When AsIn₂N (P4/mmm) (at a pressure of 8 GPa) is calculated with DFT-HSE06, the computed electronic band gap is 0.00 eV.

We ran HSE12 on ε-FeSi (P213) (+2% biaxial strain in the (001) plane) (remark: doubtful: the k-points may have missed a band edge, or a crossing of bands) and found that its computed electronic band gap is 1.95 eV. As measured, unstrained FeSi (ε, B20, P213) has a band gap of 0.06 eV.

When CdSSeZn (Cm) is calculated with GW (G0W0@HSE06), the computed electronic band gap is 2.55 eV. As measured, Cd0.5Zn0.5S0.5Se0.5 (wurtzite, P63mc) has a band gap of 2.43 eV (film, 300 K, optical transmission).

We ran DFT-PBEsol on F₃RbTa (Pm3̄m) (under biaxial strain of -0.75% in the (001) plane) and found that its computed electronic band gap is 0.00 eV.

We ran HISS on MgV2O6 (Amm2) and found that its computed electronic band gap is 4.65 eV.

We ran rVV10 on MnCoNi4 (Pmm2) (at 5 GPa) and found that its computed electronic band gap is 0.00 eV.

When InNiSn (F4̄3m) is calculated with HSEsol, the computed electronic band gap is 0.00 eV.

We ran MS1 on Be₄NaP₃ (R3̄m) (lattice parameters set to NaBe₄As₃ values) and found that its computed electronic band gap is 1.39 eV.

When CuInZr (P6₃mc) is calculated with mBEEF, the computed electronic band gap is 0.00 eV.

We ran DFT-PBEsol on Ga2Al3As3Sb2 (Imm2) (+3% biaxial strain in the (001) plane) and found that its computed electronic band gap is 0.47 eV.

When ordered BaS₀.₇₅Se₀.₂₅ (Pm3̄m) (lattice parameters set to Sr₄S₃Se values) is calculated with HISS+SOC, the computed electronic band gap is 2.71 eV.

We ran r²SCAN+D3(BJ)-ATM on O₆Sr₅Zn (C2/m) and found that its computed electronic band gap is 3.35 eV.